3R-MoSSe, free-standing 2D crystal, 3 layers / PBE+D3(BJ) / directionally averaged hole effective mass (harmonic mean): 0.965 m_e
Cd4Zn4SbSe5Te2 in P1, close pair / PET-OMat-S (machine-learned potential) / energy change ΔE on forming the pair from isolated defects: -0.343 eV
CdZnS2 in Pm, Zn_S^{×} center (site 5 of 6), 24-atom cell, from the pure elements / PBE / energy of formation: 3.97 eV
Ga3Al2As5 in R3m, V_Al^{×} center (site 1 of 2), 40-atom cell / PBEsol / average outward displacement of the defect's nearest neighbors: -0.224 angstrom / maximum change in position of a host atom: 0.340 angstrom
TiNbFe4 in P6_3mc / rSCAN (remark: doubtful) / magnetization M: 1.00 μB per atom
Ag3In in Cmmm, V_Ag^{×} center (site 1 of 2), under +0.5% of biaxial strain in the (110) plane, 32-atom cell, In-rich / PBEsol / energy of formation: 0.63 eV
NbMoTe4 in P-6m2, neutral Nb vacancy, 24-atom cell / optB88-vdW / density of electronic states g(E) within roughly 0.4 eV on either side of the Fermi level: 0.412 states/eV per atom
IrNiGe2(100) surface in Pmn2_1, 3.6 Å film / PBE / workfunction: 4.62 eV
GaAlP2 in P3m1, (11-20) surface, 7.7 Å film / PBEsol / specific surface energy: 0.83 J m-2
MgZnO2 in P3m1, Ag_Mg center (site 2 of 2), 1 in 8 / PBEsol / a: 3.263 angstrom / c-axis length: 10.48 angstrom / average distance from the dopant site to its 4 nearest neighbors: 2.181 angstrom / ΔV_atom/V_atom: 1.773 %
Li5Sn2 in R-3m, V_Li^{×} center (next to 4 Li and 4 Sn), 28-atom cell / PBE+D3(BJ) / density of electronic states g(E) within roughly 0.4 eV on either side of the Fermi level: 0.180 states/eV per atom
NbMo(100) surface in P2/m, 6.5 Å film / r2SCAN (remark: doubtful: it includes the strain energy of another functional's geometry) / specific surface energy: 3.07 J m-2
Ru(10-10) surface, 4.7 Å film / RPBE / workfunction: 4.50 eV; vs expt.: work function 4.6 eV (single crystal, (10-10) face, recommended from several methods)
α-cristobalite SiO2 in P41212, (001) surface, 15.8 Å film / HSE06@PBE / computed VBM–CBM gap: 5.71 eV; vs expt.: bulk SiO2 (quartz, P3121): band gap 9.0 eV (approximate)
GaAlAs2 in P3m1 / PBEsol / a: 4.001 angstrom / c-axis length: 13.16 angstrom
SnGe3O4 in I4mm / SevenNet-l3i5 (machine-learned potential) (remark: doubtful: it includes the strain energy of another functional's geometry) / enthalpy of mixing ΔH_mix from the P4/nmm end members SnO and GeO: 2.853 meV per atom
TaNb2C3 in Immm / PBE / E_form: -0.63 eV atom⁻¹
VTaC2 in R-3m, (10-10) surface, 4.4 Å film / LDA / workfunction: 3.99 eV
rhombohedral LaOF(11-20) surface, 6.0 Å film / PBEsol / computed VBM–CBM gap: 3.41 eV
2H-TaS2 / LDA (remark: doubtful: it includes the strain energy of another functional's geometry) / E_form: -1.21 eV atom⁻¹; vs expt.: formation enthalpy -354 kJ/mol (powder, Kubaschewski's thermochemical tables)
NbS2 in P63/mmc, sheet, 1 layer / LDA (remark: doubtful: it includes the strain energy of another functional's geometry) / E_form: -1.17 eV atom⁻¹
BaSrSi4(100) surface in I-4m2, 4.5 Å film / PBEsol (remark: doubtful) / workfunction: 2.56 eV
Cd2HgS3 in P3m1 / PBE / cell volume per atom: 26.4 Å3/atom
PtPdNi2Si4 in Pm / PBEsol / E_form: -0.63 eV atom⁻¹